Simulation summary

Within r²SCAN, Si28BC31P4 (P-43m) is found to have a ρ of 3.27 g/cm3, a crystal binding energy relative to isolated atoms of 6.26 eV per atom and a density of states at the Fermi level of 0.077 per eV per atom.
Within r2SCAN+U, V$_{2}$Si$_{2}$O$_{7}$ (#162) (temperature: 300) is found to have a relative weight of four-phonon processes in the scattering of heat-conducting phonons at 300 K (r2SCAN+U Boltzmann transport) of 7.5 % and a r2SCAN+U BTE phonon MFP at 50% thermal conductivity accumulation at 300 K of 113.4 nm.
B2 AlRu (#221) was studied in r²SCAN, where its ρ equals 8.02 g/cm3, its energy above the convex hull of competing phases equals -74 meV/atom, its crystal binding energy relative to isolated atoms equals 5.66 eV per atom and its density of states at the Fermi level equals 0.77 per eV per atom. When AlRu (Pm-3m) is measured, the density is 7.95 g/cm³ (B2).
CoCaO$_{3}$ (#62) was studied in r²SCAN, where its calculated smallest valence-to-conduction band separation at the same k-point equals 0.46 eV.
Within r²SCAN, the ZnNiYSi$_{2}$(103) surface (#119) (no spin) is found to have a surface formation energy of 1.38 J/m².
the AlV$_{3}$H(101) surface (#136) was studied in r²SCAN, where its electron work function equals 4.16 eV.
Ga$_{2}$Te$_{5}$ (#87) (temperature: 300) was studied in r2SCAN+rVV10, where its phonon thermal conductivity along the c axis at 300 K from r2SCAN Boltzmann transport calculations equals 4.22 W m-1 K-1.
the Ga$_{2}$Se$_{5}$(100) surface (#87) was studied in r²SCAN, where its surface formation energy equals 0.18 J/m².
Within r2SCAN+rVV10, the In$_{3}$YNd$_{2}$O$_{9}$(11$\bar{2}$0) surface (#185) is found to have a surface formation energy of 1.12 J/m².
Bi$_{4}$Al$_{2}$Ba$_{3}$ (#15) (temperature: 900, bands: hse06, carriers: holes, doping: 19) was studied in AMSET without the carriers' screening of phonons (r2SCAN's bands fitted to HSE06's, with spin-orbit coupling), where its Seebeck coefficient calculated with AMSET at 900 K and a hole concentration of 10¹⁹ cm⁻³ equals 236 μV/K, its AMSET-calculated p-type power factor maximized over carrier concentration at 900 K equals 5.6 μW/(cm K²), its maximum p-type power factor along the best axis at 900 K from AMSET equals 6.8 μW/(cm K²), its p-type power factor anisotropy at 900 K (AMSET, best-axis peak over worst-axis value at the same doping) equals 1.3 and its p-type zT_max at 900 K for an assumed κ$_{lat}$ equals 0.33.
the Mo$_{3}$SiC(130) surface (#63) was studied in r²SCAN, where its surface formation energy equals 1.45 J/m².
Within r²SCAN, Na2O (Fm-3m) is found to have a bulk modulus B$_{0}$ of 53 GPa. In experiments on it, the bulk modulus is 55.6 GPa (synchrotron powder X-ray diffraction in a diamond anvil cell).
Within r²SCAN, BiLa$_{6}$S$_{7}$ (#146) is found to have a calculated band gap of 0.00 eV.
Sn$_{2}$Au$_{3}$Ge$_{3}$As$_{6}$ (#217) was studied in r²SCAN, where its formation energy per atom equals -0.06 eV per atom.
SrCdO2 (P3m1) was studied in r²SCAN, where its bulk modulus B$_{0}$ equals 90 GPa.
Ni$_{6}$FeMn (#123) was studied in r²SCAN, where its bulk modulus B$_{0}$ equals 201 GPa.
Co$_{6}$CaO$_{12}$ (#15) was studied in r2SCAN+U, where its shear elastic modulus equals 43 GPa and its Young's modulus of elasticity equals 100 GPa.
AlSiS$_{3}$ (#12) was studied in r²SCAN, where its volume per atom equals 20.1 Å3/atom.
VTiON (#123) was studied in r²SCAN, where its volume per atom equals 9.5 Å3/atom.
Within HSE06, of the electrons alone, at long wavelengths, La$_{2}$Po$_{5}$O$_{13}$ (#119) is found to have a refractive index anisotropy (Δn) of 0.139 and an index of refraction of 2.435.
Within r2SCAN+U, CuCmO$_{2}$ (#166) is found to have a site magnetic moment (max.) of 6.40 μB, a volume magnetization μ$_{0M}$ of 0.00 T and a FM stabilisation energy against the most favourable competing order of -23 meV per magnetic atom.
Nb$_{2}$TiC$_{3}$ (#141) was studied in isotropic Eliashberg theory in r2SCAN, where its r2SCAN-based isotropic Migdal–Eliashberg critical temperature corrected for spin-orbit interaction where applicable equals 6.9 K.
Ni$_{4}$TlO$_{8}$ (#87) (double counting: following, bands: r2scan, kelvin: 600) was studied in r2SCAN+DMFT at 600 K, where its sensitivity of the electrical resistivity to a factor-of-ten decrease in the assumed scattering rate equals 56 %.
Within derived from Boltzmann transport at a constant relaxation time (r2SCAN's bands fitted to HSE06's, with spin-orbit coupling), and from Boltzmann transport with scattering in proportion to the density of states (r2SCAN's bands fitted to HSE06's, with spin-orbit coupling), HfTeS (C2/m) (temperature: 300, bands: hse06) is found to have a S (undoped, T = 300 K, consensus of the CRTA and DOS scattering models) of 4 μV/K.
Within Meep, on r2SCAN+rVV10 with the gap of HSE06, ThOTe (#129) is found to have a polarization extinction ratio (PER) of the wire grid at 193 nm of 29.0 dB and an optical transmission through the wire-grid polarizer (WGP) at 193 nm of 27 %.
In$_{5}$YN$_{6}$ (#156) (temperature: 300, grain: 50) was studied in Boltzmann equation in PET-MAD, on a structure that the potential relaxed and DFT didn't, where its average lattice thermal conductivity at 300 K from the Boltzmann transport equation with a machine-learned potential equals 30.15 W m-1 K-1, its lattice contribution to the thermal conductivity at 300 K, maximum over all directions (Boltzmann transport, machine-learnt potential) equals 32.81 W m-1 K-1, its lattice thermal conductivity along the least conductive direction at 300 K (BTE, machine-learned potential) equals 28.82 W m-1 K-1, its κ$_{L}$,max/κ$_{L}$,min at 300 K (MLIP, BTE) equals 1.14, its mean phonon thermal conductivity κ$_{ph}$ at 300 K for isotopically pure material (Boltzmann transport, machine-learned force field) equals 31.43 W m-1 K-1 and its mean relative phonon linewidth at 300 K (BTE, machine-learning potential) equals 0.30 %.
BiCuO2 (R-3m) was studied in HSE, where its highest Γ-point phonon frequency without LO–TO splitting (HSE06) equals 626 cm-1.
Ir$_{2}$BaAs$_{2}$ (#139) (spin-orbit: if heavy) was studied in Eliashberg theory (on r2SCAN's linear response, with PBEsol's spin-orbit correction), where its ξ$_{clean}$ (r²SCAN, incl. spin-orbit coupling correction, if any) equals 133 nm, its r2SCAN Fermi-surface spread of the superconducting gap Δ$_{k}$, including any spin-orbit correction equals 35 % and its λ⟨ω²⟩ (r2SCAN, with any SOC correction) equals 139 meV².
Within HSE, Nb$_{3}$YO$_{6}$ (#193) is found to have a calculated smallest valence-to-conduction band separation at the same k-point of 2.01 eV and a calculated band gap including spin-orbit coupling of 1.96 eV.
Within r²SCAN, OsTe2 (Pnma) is found to have a formation energy per atom of -0.08 eV per atom.
SrMo6S8 (R-3) was studied in r²SCAN, where its volume per atom equals 19.4 Å3/atom. When it is measured, the volume is 18.81 Å³/atom (diffraction).
Within rev-vdW-DF2, rhombohedral Sb2Te3 (R-3m) is found to have a magnetic moment of 0.00 μ_B/atom.